compound & symmetry & case & expt. & functional & remark & result \\
\hline
Ti5Rh & C2/m & - & - & PBEsol & - & atomic volume 16 Å^3/atom \\
TlSnSbBr6 & P312 & on the lattice of TlGeSbBr6 & - & HSE12s & - & calculated smallest valence-to-conduction band gap at the same k-point 2.448 eV \\
C10H24N2NiO6 & C2 & at 2 gigapascals & - & TASK & - & calculated bandgap energy 3.1 eV \\
C6H16CoN10O8 & P-1 & +1.2% (001) biaxial strain & - & HSE06+D3 & - & maximum first-shell O–neighbour separation r_max 1.263 Å \\
Mo5CoPd3Pt & Pmm2 & - & - & PBEsol & - & magnetic moment per atom 0.0 μB per atom \\
LaY3Co2In2 & Cm & -1% (001) biaxial strain & - & PBEsol & - & calculated bandgap energy 0.0 eV \\
VPd6In & P4/mmm & - & - & PBEsol+DMFT & - & largest paramagnetic-state d-shell local moment at long times 1.156 Bohr magnetons; largest instantaneous d-shell magnetic moment 2.197 Bohr magnetons; ratio of the quasiparticle effective mass to the band mass 1.946 \\
SrPbMgH6 & P3m1 & - & - & HSE06 & - & calculated bandgap energy 2.2 eV \\
Nd3Pt2In3 & P-62m & - & - & PBEsol+SOC & doubtful & DOS near E_F (about ±0.2 eV) 2.159 states/eV per atom \\
Ti2AlC MAX phase & - & +1.5% (10-10) biaxial strain & unstrained Ti2AlC (MAX phase, P63/mmc): band gap = 0 eV (a metal, no gap) & HSE06 & - & calculated bandgap energy 0.0 eV \\
HgAg4 & Immm & - & - & r2SCAN & - & incompressibility 92 GPa \\
Zr2CoPtCu2In2 & P-4m2 & - & - & PBEsol & - & magnetic moment per atom 0.0 μB per atom \\
Sr2ZrO2Te2 & I4/mmm & - & - & LDA & - & ΔH_f -2.5 eV per atom \\
CuMn2Se4 & Fd-3m & ↑↑ spin arrangement & - & WC & - & magnetic moment per atom 0.8 μB per atom \\
RbAu2PSe4 & I222 & - & - & rev-vdW-DF2 & - & CBM effective mass 0.35 m₀ \\
Mg2MnN3 & P-1 & - & - & WC & doubtful: the gap is so narrow that the bands may be crossed or inverted & calculated bandgap energy 0.1 eV \\
LaAgSeSO8 & P3m1 & - & - & HSE06 & - & calculated bandgap energy 4.6 eV \\
Co2AgAl4 & R-3m & nonmagnetic calculation & - & WC & doubtful: it includes the strain energy of another functional's geometry & energy relative to the ferromagnetically initialized state 19.06 meV per Co atom \\
RuCo4Ni3 & C2/m & - & - & r2SCAN & - & atomic volume 11 Å^3/atom \\
LaMnNP & P4/nmm & under biaxial strain of +3% in the (001) plane, other dimensions fixed & - & LDA & - & magnetic moment per atom 0.1 μB per atom \\
SrYLuF8 & C2/m & - & - & r²SCANh & doubtful: it includes the strain energy of another functional's geometry & energy relative to the C2 ordering -2.242 meV/atom \\
HfTi4W5 & P4/mmm & - & - & SevenNet-0 (machine-learned potential) & - & incompressibility 205 GPa \\
Rb2LaReN4 & I-4 & - & - & HSE06 & - & calculated smallest valence-to-conduction band gap at the same k-point 2.957 eV \\
B1 InSb & - & - & InSb (F-43m): volume = 34.12 Å³/atom (diffraction) & TM & - & atomic volume 27 Å^3/atom \\